Computed values

Within DFT-r2SCAN, Al<sub>4</sub>Be<sub>2</sub>Ga<sub>2</sub>O<sub>11</sub> (C2/c, monoclinic) is found to have a K<sub>0</sub> of 226 GPa.
Within DFT-r2SCAN, Ge<sub>3</sub>O<sub>8</sub>Zn<sub>2</sub> (Cc, monoclinic) is found to have a K<sub>0</sub> of 186 GPa.
Within r²SCAN+rVV10, ZrSeS (Imma) is found to have a heat of formation of -1.7 eV atom⁻¹.
Experiment gives As2O3 (P21/c) a volume of 15.30 Å³/atom (diffraction). Within DFT-r2SCAN, claudetite II (As2O3) (P21/c) (no spin) is found to have a V/N of 16 Å³ per atom.
Within DFT-HSE06, KDyS2 (R-3m) (remark: 4f levels left out) is found to have a theoretical band-gap energy of 3.3 eV.
As<sub>2</sub>YZr (R-3m, rhombohedral) was studied in DFT-r2SCAN, where its fully quasi-harmonic mean linear thermal expansivity at T = 300 K computed with r2SCAN equals 10.1 ppm/K and its proportion of the positive part of the thermal expansion coefficient α at 300 K cancelled by phonons with Grüneisen parameter γ < 0, from the r2SCAN functional equals 0.00 %.
BeCa<sub>8</sub>Mn<sub>15</sub>P<sub>16</sub> (P1, triclinic) was studied in DFT-r2SCAN, where its net spin moment equals 0.1 μB/atom.
Within DFT-r2SCAN, the (10-10) face of Co<sub>5</sub>Si (P6<sub>3</sub>/mmc, hexagonal) is found to have an E<sub>surf</sub> of 1.9 J/m^2.
In the lab, Hg0.2Cd0.8Te (alloy, F-43m) shows a band gap of 1.05 eV (300 K, optical transmission). ordered Hg<sub>0.2</sub>Cd<sub>0.8</sub>Te (R3m, rhombohedral) was studied in G0W0 with spin-orbit coupling, where its theoretical band-gap energy equals 0.9 eV.
Within r²SCAN+rVV10, Si<sub>3</sub>Y<sub>2</sub> (Immm, orthorhombic) is found to have a heat of formation of -0.6 eV atom⁻¹.
Within DFT-r2SCAN, BiOSe (I4/mmm, tetragonal) is found to have a V/N of 21 Å³ per atom.
AlF<sub>7</sub>Pt (P2<sub>1</sub>/c, monoclinic) was studied in r²SCAN+rVV10, where its heat of formation equals -2.5 eV atom⁻¹.
ordered AcGa<sub>0.5</sub>Al<sub>0.5</sub>O<sub>3</sub> (P4/mmm, tetragonal) was studied in DFT-HSE06, where its theoretical minimum direct band gap equals 5.55 eV and its theoretical electronic band gap E<sub>g</sub> with SOC included equals 5.40 eV.
Within r²SCAN+rVV10, the (001) face of CsHf<sub>12</sub>Se<sub>4</sub>Te<sub>4</sub> (P4mm, tetragonal) is found to have an E<sub>surf</sub> of 0.2 J/m^2.
Be<sub>17</sub>Cu<sub>6</sub>Ga (R3m, rhombohedral) was studied in DFT-r2SCAN, where its net spin moment equals 0.0 μB/atom.
AlBeCu<sub>2</sub>LiTe<sub>4</sub> (Pnma, orthorhombic) was studied in DFT-r2SCAN, where its density equals 5.39 g cm⁻³, its formation energy with respect to competing phases equals 67 meV/atom and its atomization energy per atom equals 3.31 eV atom⁻¹.
Within DFT-r2SCAN, the (101) face of La<sub>4</sub>O<sub>5</sub>Te (I-4m2, tetragonal) is found to have an E<sub>surf</sub> of 0.7 J/m^2.
B3Se2S (C2/m) was studied in DFT-HSE06, where its V/N equals 18 Å³ per atom.
Within r²SCAN+rVV10, the (110) face of osmium digermanide (C2/m, monoclinic) is found to have a work function φ of 4.8 eV.
Within DFT-r2SCAN, the point defect v<sub>N</sub><sup>0</sup> in CaCeN<sub>3</sub>Ti (C2/c, monoclinic) is found to have a change in total supercell magnetisation on introducing a vacancy of 1 μ_B.
Within DFT-r2SCAN, potassium tetrachromate (P2<sub>1</sub>/c, monoclinic) is found to have a K<sub>0</sub> of 17 GPa.
Within r²SCAN+rVV10, Hg3Zn3Se4S2 (C2) is found to have a V/N of 24 Å³ per atom.
1T-HfS2 (P-3m1) was studied in r²SCAN+D4, where its V/N equals 23 Å³ per atom.
Within r²SCAN+rVV10, the (001) face of Al<sub>3</sub>C<sub>3</sub>Sc (Pnma, orthorhombic) is found to have an E<sub>surf</sub> of 2.1 J/m^2.